Crystal; Symmetry; Case; observed; Method; Remark; Highest phonon wavenumber at q = 0 (without LO–TO splitting) [cm-1]
WMoS4 (tungsten molybdenum sulfide); P-6m2; under biaxial strain of -1% in the (0001) plane; -; GFN1-xTB (tight binding); "doubtful: it relaxed to a cell whose proportions differ from the given one's by over 8%; without LO-TO splitting"; 451
Hf2SnO6 (hafnium tin oxide); Immm; -; -; r²SCAN; without LO-TO splitting; 675
Ba2ZrSnO6 (barium zirconium tin oxide); P4/mmm; -; -; SevenNet-l3i5 (machine-learned potential); without LO-TO splitting; 725
CuPt-ordered In2PAs; R3m; -; -; GGA-PBEsol; without LO-TO splitting; 300
BaCaYTaO6; F-43m; -; -; MACE-MPA-0 (machine-learned potential); without LO-TO splitting; 824
InGaAs2 (indium gallium arsenide); P3m1; -; -; GGA-PBEsol; without LO-TO splitting; 244
Ga3AlP4 (gallium aluminum phosphide); Amm2; under biaxial strain of +0.75% in the (001) plane; -; GGA-PBEsol; without LO-TO splitting; 435
Sc2NiSe4 (scandium nickel selenide); Fd-3m; -; -; PET-OMat-S (machine-learned potential); "not the ground state; without LO-TO splitting"; 273
Li4BaMgSi2 (lithium barium magnesium silicide); Pmm2; -; -; MACE-MPA-0 (machine-learned potential); "doubtful: it relaxed to a cell whose proportions differ from the given one's by over 8%; without LO-TO splitting"; 426
Pb2BiNbO6 (lead bismuth niobium oxide); Pmm2; -; -; rVV10; without LO-TO splitting; 776
KFeTe2; C2/c; -; -; PET-OMat-S (machine-learned potential); without LO-TO splitting; 247
half-Heusler ScAuSn; -; -; -; r²SCAN; without LO-TO splitting; 207
InGa3Sb4 (indium gallium antimonide); P-43m; -; -; PET-OMAD-S (machine-learned potential); without LO-TO splitting; 207
Li2Be2CTe; P4mm; -; -; GGA-PBE; without LO-TO splitting; 850
B2 AuZn; Pm-3m; -; -; PET-OMat-S (machine-learned potential); without LO-TO splitting; 129
TiNb3Li4 intermetallic; Im-3m; under biaxial strain of -3% in the (111) plane; -; MACE-MPA-0 (machine-learned potential); without LO-TO splitting; 502
rutile SnO2; -; under biaxial strain of +3% in the (001) plane; unstrained SnO2 (rutile, P42/mnm): highest zone-centre phonon = 782 cm⁻¹ (single crystal, B2g); GGA-PBEsol; without LO-TO splitting; 685
NaCl-type LaP; -; under biaxial strain of -3% in the (001) plane; -; PBE+D3(BJ); without LO-TO splitting; 231
GaAlN2 (gallium aluminum nitride); P3m1; -; -; GGA-PBE; without LO-TO splitting; 688
In5AlSb6; P3m1; -; -; GGA-PBEsol; without LO-TO splitting; 303
pyrochlore Y2Hf2O7; Fd-3m; at 4 GPa; -; SevenNet-0 (machine-learned potential); without LO-TO splitting; 798
LiInS2; Pmmm; -; LiInS2 (Pna21): highest zone-centre phonon = 400 cm⁻¹ (at room temperature, by infrared reflectivity, on a single crystal); PET-OMAD-S (machine-learned potential); without LO-TO splitting; 312
MgPbSSe; R3m; -; -; PET-OMAD-S (machine-learned potential); without LO-TO splitting; 232
HfTaO4 (hafnium tantalum oxide); P-4m2; -; -; MACE-MPA-0 (machine-learned potential); without LO-TO splitting; 622
ScInAlN3 (scandium indium aluminum nitride); I4mm; -; -; PET-MAD-S 1.6+D3(BJ) (machine-learned potential); without LO-TO splitting; 740
Al4TeSeS2; P3m1; -; -; PBE+D3(BJ); without LO-TO splitting; 469
LiScN2Cl2; P2_1/c; -; -; PET-MAD-S 1.6 (machine-learned potential); without LO-TO splitting; 1836
In2VCS; P-6m2; -; -; PET-OMat-S (machine-learned potential); without LO-TO splitting; 535
L10 PtPd; -; -; -; vdW-DF-C09; without LO-TO splitting; 214
GeSn2N4; I-42d; -; -; GGA-PBE; without LO-TO splitting; 744
W5Ge3Si7; Fmm2; -; -; MACE-MPA-0 (machine-learned potential); without LO-TO splitting; 372
In4P2AsSb; P-4m2; under biaxial strain of -1.5% in the (001) plane; -; GGA-PBEsol; without LO-TO splitting; 311